DFT results

Formula; Symmetry; System; Method; Remark; Result; experiment
La2Au3AgSi4; P-4m2; In-for-Au substitution (In(Au)) (5-fold site), 1/12 substitution; PBEsol; -; substitution energy E_sub 1.50 eV; -
Y6Au5Sn; Cmmm; -; HSE06; -; DOS near EF (about ±0.4 eV) 0.477 states/eV per atom; -
Sr2Si3; Cmcm; -; PBEsol; -; DOS near EF (about ±0.4 eV) 0.475 states/eV per atom; -
TiCoAl2; P4/mmm; neutral vacancy on the Al sublattice (V(Al)), 32-atom supercell, referenced to the pure elements; HSE06; doubtful: it includes the strain energy of another functional's geometry; formation energy 3.48 eV; -
platinum ditelluride; P63mc; ultrathin sheet, layer count 4; rev-vdW-DF2; -; work function Φ 4.29 eV; PtTe2 (1T, P-3m1): work function = 4.65 eV (single crystal, (001) face, ultraviolet photoelectron spectroscopy)
CaAlSi(100); I41md; 12.6 Å thick; r2SCAN+D3(BJ); doubtful: it includes the strain energy of another functional's geometry; γ_surf 1.14 J m⁻²; -
ordered Cd0.75Hg0.25S; P-43m; Zn-for-Hg substitution (Zn(Hg)), 1/4 substitution; PET-MAD-S 1.6 (machine-learned potential); -; substitution energy E_sub -1.54 eV; -
Cd3HgZn2Te6; Pm; -; r2SCAN; -; "a-axis lattice constant 7.860 angstrom; lattice parameter b 4.522 angstrom; c 11.11 angstrom"; -
Heusler ErPd2Sn(110); -; 9.4 Å thick; PBEsol; -; magnetization M 0.63 μB/atom; -
SrCoSi; P4/nmm; -; PBEsol+DMFT; -; calculated bandgap energy 0.00 eV; -
BaCu2P2(101); I4/mmm; 11.3 Å thick; r2SCAN+SOC; doubtful: it includes the strain energy of another functional's geometry; γ_surf 0.79 J m⁻²; -
Ca2Zn2SiGe; P-6m2; -; r2SCAN+D3(BJ); -; calculated bandgap energy 0.00 eV; -
MgPt6Pd; Fm-3m; Li-for-Mg substitution (Li(Mg)), 1/4 substitution; r2SCAN+SOC; doubtful; substitution energy E_sub 0.62 eV; -
Sc4IrPd3; P4/mmm; Li-for-Pd substitution (Li(Pd)) (14-fold site), 1/12 substitution; r2SCAN+rVV10+SOC; -; DOS near EF (about ±0.4 eV) 0.610 states/eV per atom; -
Mg4La5Al; P4/mmm; -; PBEsol; -; formation energy -0.14 eV atom⁻¹; -
BiSO(100); I4/mmm; 5.9 Å thick; r2SCAN+D3(BJ)-ATM; -; γ_surf 0.86 J m⁻²; -
BaSrPd2P2; P-3m1; Se substituting for P, 1 in 8; MACE-MPA-0 (machine-learned potential); -; substitution energy E_sub -0.99 eV; -
AlBN2; P-4m2; (100) surface, 9.8 Å film; HSE06; -; γ_surf 1.96 J m⁻²; -
PtAuAg2(11-20); P-6m2; 8.4 Å thick; MS-PBEl; -; DOS near EF (about ±0.2 eV) 0.528 states/eV per atom; -
CaPtGa2; -; slab model of the (010) surface, around 10 Å in thickness; PBEsol; -; "a-axis lattice constant 4.261 angstrom; lattice parameter b 6.924 angstrom; average nearest-neighbor distance 2.661 angstrom; distance between the outermost atomic planes 8.453 angstrom"; -
sodium hexafluorogallate; R-3; Ge-for-Ga substitution (Ge(Ga)), 1/4 substitution; r2SCAN; -; substitution energy E_sub 3.32 eV; -
Zr4AuAs; P4/mcc; -; PBEsol; without LO-TO splitting; ω_max(Γ) 250 cm-1; -
NbPtSi; Pnma; Co substituting for Pt, 12.5% Co; r2SCAN; -; DOS near EF (about ±0.4 eV) 0.525 states/eV per atom; -
Pb7SnS6Se2; P-1; Ge substituting for Pb (next to 5 S and 1 Se), 1 in 14; r2SCAN; -; substitution energy E_sub 1.07 eV; -